Calculated properties

When TaAl in P6_3/mmc, No. 194 is calculated with PBEsol (remark: without LO-TO splitting), the top optical phonon is 337 cm-1. We ran PBEsol on rock-salt ZrO in Fm-3m (remark: without LO-TO splitting) and found that its top optical phonon is 404 cm-1. We ran HSE06+D3(BJ) on In4Se3S in R3m, No. 160 ((0001) in-plane biaxial strain of -1%) (remark: without LO-TO splitting) and found that its top optical phonon is 284 cm-1. When In2NP in P3m1, No. 156 (P = 1.5 GPa) is calculated with r²SCAN (remark: without LO-TO splitting), the top optical phonon is 548 cm-1. We ran HSE06 on MgCd2Zn2Te5 in R3m, No. 160 (remark: without LO-TO splitting) and found that its top optical phonon is 274 cm-1. When Ruddlesden-Popper Sr3Fe2O6 is calculated with PET-OMat-S (machine-learned potential) (remark: not the ground state; without LO-TO splitting), the top optical phonon is 626 cm-1. We ran PBEsol on TiWAl in Cmcm, No. 63 (remark: without LO-TO splitting) and found that its top optical phonon is 354 cm-1. When α-Ta2C (+3.6% [11-20]/[1-100] shear strain) is calculated with HSE06 (remark: without LO-TO splitting), the top optical phonon is 708 cm-1. When In4SbPBi2 in I-4, No. 82 ((001) in-plane biaxial strain of +1%) is calculated with r²SCAN (remark: without LO-TO splitting), the top optical phonon is 284 cm-1. We ran PBEsol on Zn4Si3GeN8 in P1, No. 1 (remark: without LO-TO splitting) and found that its top optical phonon is 896 cm-1. When Al2O3 in Pnma is calculated with PBEsol (remark: without LO-TO splitting), the top optical phonon is 920 cm-1. As measured, Al2O3 (corundum, R-3c) has a highest zone-centre phonon of 751 cm⁻¹ (ceramic, Raman backscattering). When YZn2Ga2 in I4/mmm (at 4.5 GPa) is calculated with r²SCAN (remark: without LO-TO splitting), the top optical phonon is 278 cm-1. When SnCl3 in C2/m, No. 12 (P = 4 GPa) is calculated with r²SCAN+D3(BJ) (remark: doubtful: the cells may differ in a second way, such as a distortion that only some of them made, so their differences needn't come from the stated change; without LO-TO splitting), the top optical phonon is 380 cm-1. When Ir2AgAuSn8 in I4/mmm, No. 139 (+2.25% [001]/[100] shear strain) is calculated with PBEsol (remark: without LO-TO splitting), the top optical phonon is 169 cm-1. When WTi2Si6 in C222, No. 21 is calculated with r²SCAN (remark: without LO-TO splitting), the top optical phonon is 422 cm-1. We ran r²SCAN on Be2Hg2Se3Te in R3m, No. 160 (remark: without LO-TO splitting) and found that its top optical phonon is 555 cm-1.